Computed values

[DFT (r2SCAN)] La3BiSe2 (P-3m1, trigonal): resistivity at 300 K of a square wire 8 nm wide in r2SCAN = 68.8 μΩ cm
[Boltzmann equation in r2SCAN+rVV10] Bi8Te3 (R-3m, rhombohedral) (remark: relaxed again to a volume 9% larger than its try's): share of the lattice thermal conductivity that is tunnelling between modes at 300 K by the Boltzmann equation in r2SCAN = 8.45 %, mean width of the phonons, as a share of their frequency, in r2SCAN with dispersion forces at 300 K = 1.5 %
[Boltzmann equation in r2SCAN] gallium tantalate (Pnc2, orthorhombic): share of the lattice thermal conductivity that is tunnelling between modes at 300 K by the Boltzmann equation in r2SCAN = 7.38 %, ratio of the best direction's lattice thermal conductivity to the worst's at 300 K by the Boltzmann equation in r2SCAN = 1.50, lattice thermal conductivity in its worst direction at 300 K by the Boltzmann equation in r2SCAN = 5.05 W/(m K), mean width of the phonons, as a share of their frequency, at 300 K by the Boltzmann equation in r2SCAN = 2.49 %, mean lattice thermal conductivity at 300 K by the Boltzmann equation in r2SCAN = 6.70 W/(m K), mean lattice thermal conductivity in r2SCAN at 300 K in grains of 20 nm = 3.08 W/(m K)
[DFT (r2SCAN)] Ba2IrAu (P21/m, monoclinic): magnetic moment = 0.0 μB/atom
[HSE06+D3] Rb2SnO2 (P212121, orthorhombic) (remark: with a line 90% as strong at 533 cm⁻¹): frequency of the strongest infrared line in HSE06 = 507 cm⁻¹
[hybrid DFT (HSE06)] Gd7Ir2Se2 (Imm2, orthorhombic): theoretical band gap = 0.0 eV
[r2SCAN with independent particles and HSE06's gap, at long wavelengths] β-germanium nitride: long-wave birefringence by independent particles = 0.027, long-wave refractive index by independent particles = 2.08 [observed: Ge3N4 (Fd-3m): refractive index = 2.4 (Brillouin scattering combined with laser ultrasonics)]
[an optimally tuned hybrid with spin-orbit coupling] SrSi6N8 (Imm2, orthorhombic): theoretical band gap = 5.2 eV [observed: band gap = 3.6 eV (powder, diffuse reflectance edge)]
[DFT (r2SCAN)] cubic Laves phase HfCo2: volume = 14 Å³/atom [observed: volume = 13.68 Å³/atom (diffraction)]
[r2SCANh] Ge(TeO3)2 (P21/c): formation energy = -1.3 eV/atom
[strained cells' stresses (r2SCAN)] ordered Mg0.75Zn0.25Te (P-43m, cubic): longitudinal modulus, as AMSET was given it = 61 GPa
[hybrid DFT (HSE06)] CaV4O6 (Cmcm, orthorhombic): theoretical least direct gap = 0.59 eV
[hybrid DFT (HSE06)] Sn2MoO6 (Cmmm, orthorhombic): theoretical least direct gap = 1.90 eV, density = 6.71 g/cm³
[hybrid DFT (HSE06)] iron vanadate (Cmcm, orthorhombic), temperature: 300 (remark: without scattering by spins): lattice thermal conductivity in its best direction at 300 K by the Boltzmann equation in HSE06 = 9.90 W/(m K), mean lattice thermal conductivity with one isotope of each element at 300 K by the Boltzmann equation in HSE06 = 8.12 W/(m K), lattice thermal conductivity along a at 300 K by the Boltzmann equation in HSE06 = 9.90 W/(m K), lattice thermal conductivity along b at 300 K by the Boltzmann equation in HSE06 = 7.55 W/(m K), lattice thermal conductivity along c at 300 K by the Boltzmann equation in HSE06 = 6.88 W/(m K)
[r2SCAN+rVV10] germanium diselenide (P-3m1, trigonal): formation energy = -0.2 eV/atom [observed: GeSe2 (phase not stated): formation enthalpy = -93.2 kJ/mol (298.15 K)]
[DFT (r2SCAN)] inverse spinel magnesium indium sulfide (Imma, orthorhombic): density = 4.07 g/cm³, energy above competing phases = -7 meV/atom, cohesive energy = 3.66 eV/atom [observed: MgIn2S4 (spinel, Fd-3m): density = 4.132 g/cm³ (X-ray density)]
[Meep, on r2SCAN] Mg2MnGa6 (R-3m, rhombohedral): wire-grid extinction ratio at 365 nm = 33.9 dB, wire-grid transmittance at 365 nm = 74 %
[hybrid DFT (HSE06)] Ca2TiSnSi2O10 (P-1, triclinic): theoretical least direct gap = 5.06 eV
[DFT (r2SCAN)] epsilon-Ag3Sn (Pmmn): magnetic moment = 0.0 μB/atom
[DFT (r2SCAN)] Ho6WO12 (R-3, rhombohedral): shear modulus = 76 GPa, Young's modulus = 198 GPa
[r2SCAN+U with independent particles and HSE06's gap, where absorption reaches 1 per μm] Ca2TiWO6 (P21/c), gap: HSE06, wavelength: 470, thickness: 500 (remark: by direct transitions alone, 0.64 eV above the indirect gap): photon energy at which absorption reaches 1 per μm = 1.21 eV
[DFT (r2SCAN)] BiRhS (P213, cubic): formation energy = -0.5 eV/atom
[the Bethe-Salpeter equation for an X-ray absorption spectrum (on r2SCAN's bands)] AgOCN (P21/m): cross-section at the first peak of the C K edge by the Bethe-Salpeter equation = 10.1 Mb
[r2SCAN+rVV10] Ba3BiBO3 (P63/mmc, hexagonal): shear modulus = 28 GPa, Young's modulus = 71 GPa